Simulation summary

PBEsol predicts that LuN (Fm-3m) has a νH of 0.176, a polycrystalline longitudinal sound velocity of 5.692 km/s, a transverse wave speed cT in a polycrystalline solid of 3.569 km/s and an elastic Debye temperature θD of 496.9 K.
PBE predicts that trigonal AlBN2 (No. 156) has a calculated energy band gap of 4.24 eV.
SCAN gives alpha-elemental tin (No. 227) (uniaxial [110] strain of -1.6%) a N(E) within ~0.2 eV of EF of 0.079 states/eV per atom.
PBEsol gives zincblende zinc monosulfide (No. 216) (sheared by +2.25% between the [001] and [110] axes) a polycrystalline longitudinal sound velocity of 5.459 km/s, a transverse wave speed cT in a polycrystalline solid of 2.859 km/s and an elastic Debye temperature θD of 355.8 K. Measurements on unstrained ZnS (sphalerite, F-43m) find a longitudinal speed of sound of 5.38 km/s (isotropic polycrystalline average) and a transverse speed of sound of 2.56 km/s (mean value for mineral). Measurements on unstrained ZnS (zincblende, F-43m) find a Debye temperature of 315 K.
LDA predicts that orthorhombic Pd2Nb (No. 71) has a calculated energy band gap of 0.00 eV.
PBEsol predicts that cubic ordered ZnSe0.25S0.75 (No. 215) has a shear modulus (VRH average) of 33.25 GPa, a VRH Young's modulus of 86.96 GPa, a highest Gamma-point phonon wavenumber of the calculated cell of 310.1 cm-1, an energy of mixing ΔE_mix (reference states: ZnSe and ZnS, both in space group F-43m) of 7.680 meV/atom, a νH of 0.307 and a polycrystalline longitudinal sound velocity of 5.137 km/s.
B3LYP gives wurtzite zinc monoxide (at 8 gigapascals) a calculated energy band gap of 3.02 eV. As measured, ZnO (P63mc) at ambient pressure has a band gap of 3.2 eV (bulk).
rigid-ion Morse (force field) gives α-lithium aluminium oxide (uniaxial [0001] strain of -4.5%) a volume per atom of 7.7 Å³/atom. In experiments on unstrained LiAlO2 (P41212), the volume is 10.52 Å³/atom (diffraction).